Calculated properties

Calculations on marcasite iron disulfide (space group Pnnm) with GW (G0W0 from PBE) yield a calculated band-gap energy of 0.81 eV.

Calculations on tetragonal Pb$_{2}$AlSbO$_{6}$ (space group P4/mmm) with GGA-PBEsol yield a hole effective mass (harmonic mean over directions) of 0.500 m_e.

Calculations on Ga4As3P (space group Cm) (-2% biaxial strain in the (001) plane) with GGA-PBEsol yield a hole effective mass (harmonic mean over directions) of 0.151 m_e, a total energy per atom referenced to zero strain of 8.315 meV per atom and an average in-plane normal stress (+ tensile, − compressive) of -3.005 GPa.

Calculations on orthorhombic SnTe (tin telluride) (space group Cmcm) with LDA (VWN) (remark: doubtful) yield a D(E) averaged from about 0.2 eV below to about 0.2 eV above E$_{F}$ of 0.036 states/eV per atom.

With PET-OMat-S (machine-learned potential), we obtain for Ba2HfMnO6 (space group P4/mmm) (remark: not the ground state) a minimum optical phonon frequency ω$_{min}$ at the Γ point (imaginary modes negative) of 94.37 cm⁻¹.

With GGA-PBEsol, we obtain for CoNiSbI (space group P3m1) a D(E) averaged from about 0.2 eV below to about 0.2 eV above E$_{F}$ of 0.799 states/eV per atom, an average Fermi velocity of 2.280 10⁵ m/s, a spin polarization around the Fermi energy of -29.10 % and a maximum local spin moment of 1.688 μB.

Calculations on Y2TaNbO8 (space group Pnc2) with GGA-PBEsol yield a CBM effective mass of 1.10 m_e.

Calculations on tetragonal yttrium oxychloride with GGA-PBE yield a calculated E$_{g}$ (direct) of 5.125 eV.

Calculations on KTlCrO3 (space group Cmcm) with PBE+U yield a net magnetic moment μ of 0.00 Bohr magnetons per atom.

Calculations on MgZnTe2 (space group P-4m2) with r²SCAN yield an average high-frequency dielectric constant of 6.257 and an orientationally averaged refractive index in the long-wavelength limit of 2.501.

Calculations on rhombohedral ordered In$_{0.125}$Ga$_{0.5}$Al$_{0.375}$Sb (space group R3m) (at 1 GPa) with GGA-PBEsol yield a mean atomic volume of 29.0 Å³/atom.

Calculations on Co3Sn3Si (space group Cm) with r2SCAN+rVV10 yield a D(E) averaged from about 0.2 eV below to about 0.2 eV above E$_{F}$ of 0.534 states/eV per atom.

With SevenNet-0 (machine-learned potential), we obtain for monoclinic ordered InGa$_{0.5}$Al$_{0.5}$S$_{3}$ (space group Cm) a mean atomic volume of 21.9 Å³/atom.

Calculations on Sr₂RuSnO₆ (space group I4/m) (under uniaxial strain of +2.4% in the [100] direction) with vdW-DF-C09 (remark: not the ground state) yield a net magnetic moment μ of 0.20 Bohr magnetons per atom.

With PBE+D3(BJ), we obtain for hexagonal MoVS$_{2}$Se$_{2}$ (space group P$\bar{6}$m2) (-1.2% biaxial strain in the (0001) plane) a mean atomic volume of 17.8 Å³/atom.

With GGA-PBEsol, we obtain for tetragonal ordered W$_{0.5}$Mo$_{0.5}$O$_{3}$ (space group P4cc) (at 5 GPa) a volume strain ε$_{V}$ of -5.700 %.

With GGA-PBEsol, we obtain for trigonal ordered ZrGe$_{0.75}$Sn$_{0.25}$ (space group P3m1) (-1.2% biaxial strain in the (0001) plane) a calculated band-gap energy of 0.00 eV.

Calculations on alpha-sodium aluminate (-1.2% biaxial strain in the (0001) plane) with GGA-PBE yield a minimum optical phonon frequency ω$_{min}$ at the Γ point (imaginary modes negative) of 195.4 cm⁻¹, an average high-frequency dielectric constant of 2.947, an orientationally averaged refractive index in the long-wavelength limit of 1.717 and a double refraction (n$_{e}$ − n$_{o}$) of -0.056. As measured, unstrained NaAlO2 (Pna21) has a refractive index of 1.566 (at 589 nm).

With PET-OMat-S (machine-learned potential), we obtain for L12 FePd$_{3}$ a mean atomic volume of 14.7 Å³/atom.

Calculations on ScTlSe2 (space group R-3m) (-3.6% uniaxial strain along [0001]) with GGA-PBEsol (remark: without LO-TO splitting) yield a highest phonon wavenumber at q = 0 (without LO–TO splitting) of 259 cm⁻¹.

Calculations on BiI3 (space group P-31m) with HSE06@PBE yield a calculated band-gap energy of 2.79 eV. Measurements on BiI3 (R-3) find a band gap of 1.73 eV.

Calculations on a sheet of In5GaSe6 with HSE06@PBE (remark: doubtful) yield a valence band maximum below the vacuum level of 6.27 eV.

Calculations on B2 nickel monoaluminide (space group Pm$\bar{3}$m) with LDA yield a D(E) averaged from about 0.2 eV below to about 0.2 eV above E$_{F}$ of 0.393 states/eV per atom and an average Fermi velocity of 7.599 10⁵ m/s.

With GGA-PBEsol, we obtain for tetragonal lanthanum yttrium aluminum oxide (LaYAl$_{2}$O$_{6}$) (space group I$\bar{4}$2m) (+1.6% uniaxial strain along [100], other dimensions held) a hole effective mass (harmonic mean over directions) of 1.047 m_e, a total energy per atom referenced to zero strain of 2.898 meV per atom and a uniaxial tensile stress (negative in compression) of 5.427 GPa.

Calculations on monoclinic yttrium aluminum nitride (YAl$_{3}$N$_{4}$) (space group Cm) with PET-OMAD-S (machine-learned potential) yield a mean atomic volume of 12.2 Å³/atom.

With GGA-PBE, we obtain for FeZn13 (space group C2/m) (-2% biaxial strain in the (001) plane) a mean atomic volume of 14.3 Å³/atom. Measurements on unstrained FeZn13 (C2/m) find a volume of 14.66 Å³/atom (293 K, diffraction).

With LDA (VWN), we obtain for hexagonal ordered W$_{0.5}$Mo$_{0.5}$PI (space group P$\bar{6}$m2) a D(E) averaged from about 0.2 eV below to about 0.2 eV above E$_{F}$ of 0.661 states/eV per atom.

Calculations on tetragonal strontium titanium tin oxide (Sr$_{2}$TiSnO$_{6}$) (space group P4/mmm) with LDA yield a mean atomic volume of 12.3 Å³/atom.

With GGA-PBE, we obtain for orthorhombic zirconium tungsten ruthenium silicide (Zr$_{3}$WRu$_{2}$Si$_{3}$) (space group Amm2) (+0.5% biaxial strain in the (100) plane) a mean atomic volume of 16.4 Å³/atom.

Calculations on monoclinic ordered PbS$_{0.5}$Te$_{0.25}$Se$_{0.25}$ (space group Pm) with rVV10 (remark: without LO-TO splitting) yield a highest phonon wavenumber at q = 0 (without LO–TO splitting) of 189 cm⁻¹.

With GGA-PBEsol, we obtain for AuYH4 (space group Cmmm) (at 4.5 GPa) a D(E) averaged from about 0.2 eV below to about 0.2 eV above E$_{F}$ of 0.095 states/eV per atom.

Calculations on tetragonal ordered Sn$_{0.5}$Si$_{0.5}$S$_{2}$ (space group I$\bar{4}$) with PET-OMat-S (machine-learned potential) yield a formation enthalpy of -0.50 eV per atom.